Benchmark for (NO2)2(S3O10) (Cc)

Volume. Experiment gives 13.88 Å³/atom (diffraction). Calculations give 13.1 Å³/atom with r²SCAN+rVV10.